Simulation summary

YCuPdIn in F-43m
functional: DFT (PBEsol)
D(E) averaged from about 0.2 eV below to about 0.2 eV above EF: 0.580 states/eV per atom
avg. Fermi velocity vF: 5.537 10⁵ m/s
G_VRH: 28.78 GPa
VRH-averaged elastic modulus E: 79.22 GPa
elastic stiffness coefficient c11: 140.6 GPa
elastic stiffness coefficient c12: 90.06 GPa

ordered K0.75Rb0.25ClF in No. 38
functional: r2SCAN meta-GGA
direction-averaged optical dielectric constant: 2.504
static refractive index n(0) averaged over directions: 1.582

Cs2PbCl4Br2 in No. 139
functional: DFT (PBEsol)
formation energy per atom: -1.37 eV per atom

Li3UO4 in No. 139, uniaxial strain ∥ [100]: +1%
functional: DFT (PBEsol)
unit cell dimension c: 8.354 Å
density ρ: 6.454 g/cm³
⟨dNN⟩: 2.063 Å
shortest O–X distance (X in the first shell): 1.998 Å
longest O bond length in the first coordination shell: 2.245 Å
mean ε_trans: -0.247 %

TiRu2CN2 in No. 8
functional: HSE06 hybrid DFT
remark: doubtful: it relaxed to a cell whose proportions differ from the given one's by over 8%
formation energy per atom: -0.19 eV per atom

B20 PtAl in P213, +1.6% biaxial strain in the (111) plane
functional: HSE06 hybrid DFT
D(E) averaged from about 0.2 eV below to about 0.2 eV above EF: 0.159 states/eV per atom
E_strain: 7.265 meV per atom
direction-averaged in-plane stress σip (positive for tension): 4.984 GPa

Sr2PtSe in No. 166
functional: HSE06 hybrid DFT
calculated VBM–CBM gap: 1.76 eV

ordered BaZn0.75Hg0.25As in No. 1
functional: DFT (PBEsol)
calculated VBM–CBM gap: 0.38 eV

Ba2AuSb in No. 225, +3% (001) biaxial strain
functional: DFT (PBEsol)
V/N: 34.9 A^3/atom

Al3P2As in C222
functional: DFT (PBEsol)
bulk modulus B0: 82 GPa

L12 TaRh3 in Pm-3m, -3.6% uniaxial strain along [110]
functional: PBEsol+SOC
V/N: 14.0 A^3/atom
observed: unstrained TaRh3 (Pm-3m): volume = 14.38 Å³/atom (diffraction)

ordered MgP0.5Sb1.5 in No. 36
functional: r2SCAN meta-GGA
density ρ: 3.947 g/cm³
⟨dNN⟩: 2.619 Å
cell parameter a: 13.56 Å
lattice constant b: 7.678 Å
unit cell dimension c: 7.191 Å
mean distance between the Sb site and its first-shell neighbors: 2.555 Å

EuGe2-type barium disilicide, -0.75% (0001) biaxial strain
functional: HSE06 hybrid DFT
D(E) averaged from about 0.2 eV below to about 0.2 eV above EF: 0.200 states/eV per atom
avg. Fermi velocity vF: 6.220 10⁵ m/s
E_strain: 1.318 meV per atom
direction-averaged in-plane stress σip (positive for tension): -1.106 GPa

Nb3Mo5 in No. 229
functional: LDA (VWN)
calculated VBM–CBM gap: 0.00 eV

ordered AlAs0.5Sb0.5 in No. 122
functional: r2SCAN meta-GGA
remark: without LO-TO splitting
highest phonon wavenumber at q = 0 (without LO–TO splitting): 367 cm⁻¹

TiPtHg in No. 129
functional: MACE-MPA-0 (machine-learned potential)
elastic stiffness coefficient c44: 39.91 GPa
Poisson's ratio (Hill): 0.366
longitudinal wave velocity of the polycrystalline aggregate: 3.096 km/s
transverse acoustic velocity vT in polycrystalline form: 1.424 km/s
elastic-constant Debye temperature TD: 181.6 K

BaMg3Se4 in P63/mmc
functional: DFT (PBEsol)
bulk modulus B0: 56 GPa

CsKBe2Br6 in Cm, -1.5% biaxial strain in the (100) plane
functional: DFT (PBEsol)
remark: without LO-TO splitting
highest phonon wavenumber at q = 0 (without LO–TO splitting): 548 cm⁻¹

MoTeS4 in P2/m
functional: r²SCAN+rVV10
density ρ: 4.299 g/cm³
⟨dNN⟩: 2.487 Å
average bond length from Te to its 6 closest atoms: 2.604 Å
average bond length from Mo to its 6 closest atoms: 2.475 Å

SrAlF6 in No. 225, (001)-plane biaxial strain: +3.6%, cell clamped out of plane
functional: DFT (PBEsol)
remark: without LO-TO splitting
highest phonon wavenumber at q = 0 (without LO–TO splitting): 574 cm⁻¹

PtPd2Cd in No. 123
functional: PET-OMAD-S (machine-learned potential)
remark: without LO-TO splitting
highest phonon wavenumber at q = 0 (without LO–TO splitting): 206 cm⁻¹

ordered Cd0.75Zn0.25Se in No. 38
functional: GLLB-SC
calculated minimum direct band gap: 1.406 eV

In3AlSb2As2 in C2
functional: HSE06 hybrid DFT
calculated minimum direct band gap: 0.764 eV

TaNb3Au in No. 65
functional: r2SCAN meta-GGA
formation energy per atom: -0.08 eV per atom